DFT results

r²SCAN run on CsClO4 [P4/nmm] finished: cell volume per atom = 18 Å^3/atom [experiment: CsClO4 (F-43m): volume = 21.01 Å³/atom (diffraction)]
r²SCAN run on K3FeO3 [C2/m] finished: magnetic moment = 0.0 μB per atom
r²SCAN run on AgCuF5 [P-1] finished: heat of formation = -1.4 eV atom⁻¹
r²SCAN+U run on Rb7V2F11 [I4/mmm] finished: cell volume per atom = 19 Å^3/atom